At the GGA-PBEsol level, HfTi3O8 (Immm) (remark: doubtful: it includes the strain energy of another functional's geometry) shows an E_form of -3.29 eV/atom.

According to GGA-PBEsol, LuTaO4 (Pmn21) has a modulus of rigidity (Hill average) of 21.48 GPa, a Young's modulus E in the Hill approximation of 60.46 GPa, a Poisson's ratio (Hill) of 0.407, a polycrystalline longitudinal elastic wave velocity vl of 4.972 km s⁻¹, a transverse elastic wave velocity in the polycrystal of 1.968 km s⁻¹ and a θD from the mean sound velocity of 240.8 K.

According to HSE06@PBE, SnSi₃C₄ (#156) has a calculated lowest direct bandgap of 3.582 eV.

According to r²SCAN, Pb2ZrSnO6 (Pmm2) (-1.5% uniaxial strain along [100]) has a lattice constant a of 4.075 Å, a b lattice parameter of 5.848 Å, a lattice constant c of 5.936 Å, a calculated density of 8.457 g/cm^3, a mean nearest-neighbor separation of 2.106 Å and a smallest first-neighbour distance of zirconium of 2.035 Å.

According to SevenNet-l3i5 (machine-learned potential), CoPdGe2 (P21) has a lowest Γ-point phonon frequency excluding acoustic modes (imaginary reported as negative) of 76.80 cm^-1.

At the GFN1-xTB (tight binding) level, Ge₉Si (#160) (ε_biax = +2.4% in the (0001) plane, all other strains zero) shows a strain energy of 13.24 meV per atom and a mean in-plane stress (negative in compression) of 3.419 GPa.

At the HSE06@PBE level, In₂GeSiO₇ (#8) ((001)-plane biaxial strain: -1%) shows a calculated lowest direct bandgap of 4.447 eV.

According to GGA-PBEsol, HfTiN2 (P-6m2) (+2.25% shear strain between [11-20] and [1-100]) (remark: doubtful) has a Fermi-surface average of vF of 4.348 10⁵ m/s.

According to LDA, SrPbHf₂O₆ (strontium lead hafnium oxide) (#132) has an E_form of -3.44 eV/atom.

At the GW (G₀W₀@PBE) level, Sc₂Ti₂O₇ (scandium titanium oxide) (#12) shows a calculated lowest direct bandgap of 5.841 eV.

At the rigid-ion Morse (force field) level, cubic BaZrO3 (Pm-3m) (started as R3m) shows a relative energy vs. the Pm3̄m polymorph of 0.00 meV per atom.

At the GGA-PBEsol level, LiFeN (lithium iron nitride) (#186) (uniaxial strain ε = +0.75% along [0001]) shows a lattice constant a of 2.932 Å, a lattice constant c of 8.480 Å, a calculated density of 4.038 g/cm^3, a mean nearest-neighbor separation of 1.917 Å, a smallest first-neighbour distance of iron of 1.759 Å and a maximum first-shell bond length around iron of 1.759 Å.

According to LDA, Na₆SbBi (#187) (uniaxial strain ε = -1% along [0001]) has an atomic volume of 27.9 Å3/atom.

According to rev-vdW-DF2, MoReS₃Se (#25) ((010)-plane biaxial strain: -0.8%) has a maximum first-shell bond length around selenium of 2.551 Å and a lattice strain Δd/d0 of the (010) planes of 0.551 %.

According to PET-MAD-S 1.6 (machine-learned potential), antifluorite Rb₂S (pressurized to 3 GPa) has an atomic volume of 34.2 Å3/atom. In the lab, Rb2S (Fm-3m) at ambient pressure shows a volume of 37.31 Å³/atom (diffraction).

At the PBE+D3(BJ) level, InAl₂N₃ (indium aluminum nitride) (#71) (remark: doubtful) shows an average electron effective mass of 0.34 m₀.